Simulation summary

crystal & symmetry & system & functional & remark & mean atomic volume [Å^3/atom] & experimental value \\
\hline
FeP2 & I4/mcm, tetragonal & - & DFT-HSE06 & - & 11.3 & - \\
hexagonal BaBr2 & - & +3% axial strain in the [1-100] direction & DFT-r2SCAN & - & 34.6 & unstrained BaBr2 (Pnma): volume 33.90 Å³/atom (diffraction) \\
Nb4W3Mo2 & P-3m1, trigonal & - & MACE-MPA-0 (machine-learned potential) & - & 16.9 & - \\
Al3SbTe2 & C2/m & - & DFT-r2SCAN & - & 24.4 & - \\
HfFePt2 & P4/mmm & - & HISS & doubtful & 15.8 & - \\
Ge3Si & P-4m2, tetragonal & 4 GPa & DFT-PBEsol & - & 21.0 & - \\
K2Li2PtO4 & C2/m, monoclinic & -0.5% axial strain in the [001] direction & DFT-PBEsol & - & 11.9 & - \\
clausthalite (PbSe) & - & under biaxial strain of +1% in the (110) plane & GFN1-xTB (tight binding) & - & 26.3 & unstrained PbSe (Fm-3m): volume 28.71 Å³/atom (diffraction) \\
Rb3TeH & Pm-3m, cubic & - & DFT-r2SCAN & - & 35.3 & - \\
CaPt3Si & I4mm & - & DFT-r2SCAN & - & 17.8 & - \\
SnMg3SeTe3 & Pmm2, orthorhombic & - & DFT-r2SCAN & - & 34.7 & - \\
W3V & Cmmm, orthorhombic & - & DFT-HSE06 & - & 15.2 & - \\
SrScSb & P4/nmm, tetragonal & - & DFT-PBEsol & - & 29.1 & - \\
Fr2NbSeCl5 & I4mm, tetragonal & +3% axial strain in the [001] direction & PET-MAD-S 1.6 (machine-learned potential) & - & 32.2 & - \\
K3Ag3Bi2 & R-3m & - & vdW-DF3-opt2 & - & 31.1 & - \\
Li3TaSe3S & Cm, monoclinic & - & N12 & - & 23.8 & - \\
WCo & Pmma, orthorhombic & - & vdW-DF2 & - & 14.0 & - \\
Ni5Tl & Cmmm, orthorhombic & - & PET-OMat-S (machine-learned potential) & - & 12.6 & - \\
Zn3As2O8 & P-1 & - & MACE-MPA-0 (machine-learned potential) & - & 12.9 & Zn3As2O8 (P21/c): volume 11.87 Å³/atom (diffraction) \\
MgZrTeO6 & P312 & +2% biaxial strain in the (11-20) plane & DFT-r2SCAN & - & 12.4 & - \\
InGaAl2P2Sb2 & P2, monoclinic & under biaxial strain of +1.2% in the (001) plane & DFT-PBEsol & - & 25.9 & - \\
SnGe5C2 & R3m, rhombohedral & under biaxial strain of -1.5% in the (0001) plane & PET-OMAD-S (machine-learned potential) & - & 18.0 & - \\
Cd2ZnS3 & P3m1, trigonal & - & Stillinger-Weber (force field) & - & 23.0 & - \\
LaInSe2 & P21 & - & PET-MAD-S 1.6 (machine-learned potential) & - & 27.8 & - \\